We ran MS0 on MgSnF6 (R-3) and found that its calculated energy gap is 6.17 eV.
We ran HSE06 on BaLaNiO4 (I4mm) (remark: doubtful: the run may have ended in a false, metastable or unconverged electronic or spin state) and found that its calculated energy gap is 0.00 eV.
Experimentally, MgGeN2 (Pna21) has a band gap of 4.28 eV (film, optical transmittance). When MgGeN₂ (I4̄2d, No. 122) (at a pressure of 3 GPa) is calculated with RS-DDH, the calculated energy gap is 4.40 eV.
Measurements on Mg0.5Zn0.5O (alloy) find a band gap of 4.5 eV (film). We ran TASK on MgZnO2 (P3m1) (1 + 1 superlattice) and found that its calculated energy gap is 3.41 eV.
When MgRuIrGe (F4̄3m, No. 216) is calculated with PBEsol, the calculated energy gap is 0.00 eV.
We ran r2SCAN+SOC on K2PbI4 (C2/m) (on the lattice of Rb2PbI4) and found that its calculated energy gap is 2.13 eV.
When MnFe₇ (Fm3̄m, No. 225) (at the lattice parameters of MnNi₇) is calculated with HSE03, the calculated energy gap is 0.00 eV.
When CaPdBi₂O₆ (R3, No. 146) (at the lattice parameters of SrPdBi₂O₆) is calculated with HSE06, the calculated energy gap is 2.33 eV.
When YFe₂GeSi (I4mm, No. 107) (under biaxial strain of +1.5% in the (001) plane, other dimensions fixed) is calculated with r2SCAN+SOC, the calculated energy gap is 0.00 eV.
We ran HSE06 on Zr₄TiGa (P4/mmm, No. 123) and found that its calculated energy gap is 0.00 eV.
We ran DD-PBE0 on HgGa₄P₄S (R3m, No. 160) and found that its calculated energy gap is 1.85 eV.
We ran r2SCAN on SrAu₂AgZn₂ (P3̄m1, No. 164) and found that its calculated energy gap is 0.00 eV.
We ran r2SCAN+SOC on Ga2Al3Bi5 (I-4m2) and found that its calculated energy gap is 0.00 eV.
When RbKPdBr₄ (Pmmm, No. 47) (under +3.38% shear between [001] and [100]) is calculated with HSE06, the calculated energy gap is 2.64 eV.
When KLaSn₂O₆ (Imm2, No. 44) is calculated with HSE06, the calculated energy gap is 3.40 eV.
When ZrTiHfS₆ (Cm, No. 8) is calculated with optB88-vdW, the calculated energy gap is 0.40 eV.
We ran evGW0@r2SCAN on TaIrSi (F4̄3m, No. 216) (-0.75% (001) biaxial strain) and found that its calculated energy gap is 1.12 eV.
Experimentally, FePd3 (Pm-3m) has a band gap of 0 eV (a metal, no gap). When FePd₃ (I4/mmm, No. 139) is calculated with HSE06, the calculated energy gap is 0.00 eV.
When TaNb₂CN₂ (Cm, No. 8) is calculated with HSE06, the calculated energy gap is 0.00 eV.
We ran HSE06 on Fe₂Rh₄SnPb (Cmmm, No. 65) and found that its calculated energy gap is 0.00 eV.
We ran HSE06 on CdHgSnGeAs₄ (I4̄, No. 82) and found that its calculated energy gap is 0.00 eV.
When Cd₂ZnSeTe₂ (I4̄m2, No. 119) (under +3.6% shear between [001] and [100]) is calculated with r2SCAN+D3(BJ)-ATM, the calculated energy gap is 1.07 eV.
We ran AM05 on V₃NbN₄ (Pmm2, No. 25) and found that its calculated energy gap is 0.00 eV.
We ran evGW0@r2SCAN on K₃NaMoWO₈ (P3m1, No. 156) and found that its calculated energy gap is 7.46 eV.